DFT results

Task: estimate the r²SCAN result for BaTe$_2$O$_7$ (space group C2/c).
Answer: density 6.30 g/cc, energy relative to competing phases -8 meV per atom and cohesive energy 4.20 eV atom⁻¹

Q: What does r²SCAN give for VScSi (space group P4/nmm)?
A: The largest local moment is 0.22 μB, the net magnetization is 0.14 T, the abs(P(E$_F$)) is 27 % and the energy advantage of parallel spin alignment over the best alternative arrangement is 6 meV per magnetic atom.

Q: What does r2SCAN linear response, mean field give for Fe$_2$Sr$_3$O$_5$ (space group Immm)?
A: The Néel temperature in the mean-field approximation (linear response) is 513 K.

Q: What does GGA-PBE give for Os$_2$Ta$_4$B$_3$ (space group Cmcm)?
A: The magnetic moment is 0.0 μB per atom.

Task: estimate the GGA-PBE result for Sc$_2$BaO$_4$ (space group Cmcm).
Answer: magnetic moment 0.0 μB per atom

Task: estimate the r2SCAN+rVV10 result for NaCl-type BaS.
Answer: magnetic moment 0.0 μB per atom

Q: What does r2SCAN+U give for α-Rh$_2$O$_3$?
A: The modulus of rigidity (G) is 112 GPa and the E is 293 GPa.

Q: What does r²SCAN give for Be$_3$Ni$_2$Nb (space group P6/mmm)?
A: The mean atomic volume is 10 Å3/atom.

Q: What does r²SCAN give for TaTiC$_2$ (space group I4$_1$/amd)?
A: The magnetic moment is 0.0 μB per atom.

Q: What does r2SCANh give for Al$_4$BaS$_7$ (space group Cm)?
A: The computed band gap E$_g$ is 3.5 eV.

Task: estimate the r2SCAN+U result for MnBeF$_4$ (space group Cmcm).
Answer: largest local moment 4.27 μB, net magnetization 0.00 T and energy advantage of parallel spin alignment over the best alternative arrangement -6 meV per magnetic atom

Q: What does GGA-PBE give for TlBF$_4$ (space group F$\bar{4}$3m)?
A: The computed minimum direct band gap is 6.08 eV.

Q: What does r2SCAN+rVV10 give for RuK$_2$F$_6$ (space group C2/m)?
A: The formation enthalpy is -2.6 eV atom⁻¹.

Q: What does r2SCAN+U+rVV10 give for MnSbF8 (space group C2/m)?
A: The formation enthalpy is -2.5 eV atom⁻¹.

Task: estimate the r²SCAN result for MoTiF$_6$ (space group P2$_1$/c) (remark: the magnetic order is undecided).
Answer: magnetic moment 0.0 μB per atom

Task: estimate the r2SCAN+U+rVV10 result for VCrTeBr$_3$ (space group Pm) (remark: the magnetic order is undecided).
Answer: energy advantage of parallel spin alignment over the best alternative arrangement 1 meV per magnetic atom

Q: What does r²SCAN give for In$_2$Co$_9$Lu$_3$ (space group Cmmm) (remark: the magnetic order is undecided)?
A: The largest local moment is 1.85 μB, the net magnetization is 0.75 T, the abs(P(E$_F$)) is 44 % and the energy advantage of parallel spin alignment over the best alternative arrangement is 1 meV per magnetic atom.

Task: estimate the r²SCAN result for V$_2$CN (space group R$\bar{3}$m).
Answer: formation enthalpy -0.9 eV atom⁻¹

Task: estimate the r²SCAN result for In$_4$Rh$_5$Gd (space group P4/m).
Answer: largest local moment 7.03 μB, net magnetization 0.48 T, abs(P(E$_F$)) 5 % and energy advantage of parallel spin alignment over the best alternative arrangement 1 meV per magnetic atom

Task: estimate the r²SCAN result for ZnMgO$_2$ (space group P4/mmm).
Answer: computed band gap E$_g$ 2.3 eV
In the lab, ZnMgO2 (alloy, P63mc) shows a band gap of 4.5 eV (film).

Task: estimate the r2SCAN+rVV10 result for NaBiO2 (space group C2/c).
Answer: density 7.25 g/cc, energy relative to competing phases -34 meV per atom and cohesive energy 3.87 eV atom⁻¹

Q: What does r²SCAN give for Li2MnIn (space group F-43m)?
A: The mean atomic volume is 17 Å3/atom.

Task: estimate the DD-r2SCANH with spin-orbit coupling result for MgAl2Se4 (space group R-3m).
Answer: computed band gap E$_g$ 2.7 eV

Task: estimate the r²SCAN result for TiSi2-type TiGe$_2$.
Answer: density 6.75 g/cc, energy relative to competing phases 49 meV per atom, cohesive energy 4.54 eV atom⁻¹ and Fermi-level density of states 0.33 per eV per atom
In the lab, TiGe2 (Fddd) shows a density of 6.69 g/cm³ (TiSi2 type, X-ray).

Q: What does r²SCAN give for Mn$_2$KAsS (space group Cmmm)?
A: The largest local moment is 3.91 μB, the net magnetization is 0.00 T and the energy advantage of parallel spin alignment over the best alternative arrangement is -495 meV per magnetic atom.

Task: estimate the r2SCAN+rVV10 result for VFeO$_4$ (space group I4$_1$md).
Answer: largest local moment 3.73 μB, net magnetization 0.00 T and energy advantage of parallel spin alignment over the best alternative arrangement -118 meV per magnetic atom
In the lab, VFeO4 (P-1) shows an ordered moment of 4.51 μB (for Fe, the largest of three sites, along the ellipse's major axis, at 2 K, by neutron diffraction).

Q: What does r²SCAN give for Th$_3$La (space group Pm$\bar{3}$m)?
A: The K$_0$ is 46 GPa.

Task: estimate the r2SCAN+rVV10 result for RbMnO$_4$H$_4$ (space group P$\bar{1}$).
Answer: formation enthalpy -1.5 eV atom⁻¹

Q: What does r²SCAN give for ReCoF$_6$ (space group R$\bar{3}$)?
A: The mean atomic volume is 13 Å3/atom.

Q: What does r²SCAN give for CuRbO$_2$ (space group Cmcm)?
A: The computed minimum direct band gap is 1.74 eV.

Q: What does PBE+U give for CoBiBa$_2$O$_6$ (space group I4/mmm)?
A: The largest local moment is 2.70 μB, the net magnetization is 0.00 T and the energy advantage of parallel spin alignment over the best alternative arrangement is -136 meV per magnetic atom.

Q: What does r2SCAN+U+rVV10 give for spinel TiCo$_2$O$_4$ (space group Fd$\bar{3}$m)?
A: The largest local moment is 2.61 μB, the net magnetization is 0.94 T and the energy advantage of parallel spin alignment over the best alternative arrangement is 2 meV per magnetic atom.
In experiments on TiCo2O4 (alloy, Fd-3m), the ordered moment is 2.11 μB (for Co, 1.6 K, neutron powder diffraction).